First-principles data

Calculations on KPd6B2 (P-31m) with DFT-r2SCAN yield a volume per atom of 20 Å^3/atom.
Calculations on LiBeSb (F-43m) with DFT-HSE06 yield a low-frequency dielectric constant of 14.
With DFT-r2SCAN, we obtain for BaZn3Sb3 (C2/m) a mass density of 5.71 g/cc, a cohesive energy per atom of 2.43 eV atom⁻¹ and a DOS at EF of 0.072 per eV per atom.
Calculations on Ba2LaVO6 (Cmc2_1, no. 36) with DFT-PBEsol yield a calculated Eg^dir of 2.90 eV.
With DFT-r2SCAN, we obtain for ThCoSn (P-62m) a magnetic moment per atom of 0.0 μB per atom.
With DFT-PBEsol, we obtain for ZnAl (P4/nmm, no. 129) an electrical resistivity at 300 K of 4 uOhm cm.
Calculations on Cs2S2 (Pbam, no. 55) with r²SCAN+rVV10 yield a mass density of 4.07 g/cc and a cohesive energy per atom of 3.09 eV atom⁻¹. In experiments on Cs2S2 (Immm), the density is 3.83 g/cm³.
With DFT-r2SCAN, we obtain for Ti4TaMo2In (P4/mmm, no. 123) (spin-unpolarized) a volume per atom of 17 Å^3/atom.
With DFT-r2SCAN, we obtain for α-SnSe (Pnma, no. 62) an effective hole mass mh* along the direction of largest mass of 0.89 m_0, an energy separation between the highest and second-highest valence bands at the VBM k-point of 0.42 eV, a smallest vertical gap to the next band up among states near the conduction band edge of 0.61 eV, a minimum splitting between the top two valence bands near the VBM of 0.00 eV and a mean effective mass m* of the heavier charge carrier of 0.46 m_0. Measurements on it find a hole mass of 0.15 m_e (orthorhombic, distorted NaCl).
Calculations on TiAu2Zn (P4/mmm, no. 123) with DFT-r2SCAN yield a ΔHf of -0.3 eV atom⁻¹.
Calculations on BSb (P63mc) with DFT-HSE06 yield a volume per atom of 18 Å^3/atom.
With DD-RSH-CAM with spin-orbit coupling, we obtain for NaSb3O4I2 (P1, no. 1) a calculated smallest vertical gap relative to the band gap Eg, both from DD-RSH-CAM of 0.23 eV.
Calculations on Cs2CuNbTe4 (Fddd, no. 70) with r²SCAN+rVV10 yield a low-frequency dielectric constant of 8.
Calculations on Y3Bi5O12 (I-43m, no. 217) with at 0 K, r²SCAN yield a largest clamped electro-optic coefficient of 2.28 pm/V, a clamped (n³r)_max of 24.4 pm/V and a max. n³r^S/ε (ε parallel to the field) of 1.34 pm/V.
With a constant relaxation time in r²SCAN with spin-orbit coupling, we obtain for LiBeP (P4/nmm, no. 129) (temperature: 600, doping: 20) a CRTA Seebeck coefficient α at an n-type carrier density of 10²⁰ cm⁻³ and 600 K of -161 μV K⁻¹ and a S (p-type, 10²⁰ cm⁻³, 600 K, constant τ) of 190 μV K⁻¹.
Calculations on CsCdBr3 (P63/mmc) with r²SCAN+rVV10 yield a volume per atom of 34 Å^3/atom. Experiment gives CsCdBr3 (P63mc) a volume of 34.87 Å³/atom (293 K, diffraction).
Calculations on Zn(SeCN)2 (I-4, no. 82) with DFT-r2SCAN yield an ion-clamped dielectric constant (r²SCAN) of 3.32.
With DFT-r2SCAN, we obtain for K2UTiO6 (Fm-3m) a volume per atom of 13 Å^3/atom.
Calculations on Cs2KHgH4F (I4/mcm, no. 140) with DFT-r2SCAN yield a ΔHf of -0.8 eV atom⁻¹.
With DFT-HSE06, we obtain for AgNbO3 (R-3, no. 148) a calculated Eg^dir of 3.98 eV. In experiments on AgNbO3 (Pbcm), the optical gap is 2.8 eV (roughly, at an unstated temperature, by optical absorption, on a polycrystal).
Calculations on K2MgTiS4 (P2, no. 3) with DFT-r2SCAN yield a ΔHf of -1.5 eV atom⁻¹.
With DFT-r2SCAN, we obtain for LiNbPd2 (Fm-3m, no. 225) a magnetic moment per atom of 0.0 μB per atom.
Calculations on InBF4 (Cmcm, no. 63) with r²SCAN+rVV10 yield a ΔHf of -2.7 eV atom⁻¹.
With DFT-r2SCAN, we obtain for LaPt (R-3, no. 148) (spin-unpolarized) a volume per atom of 26 Å^3/atom.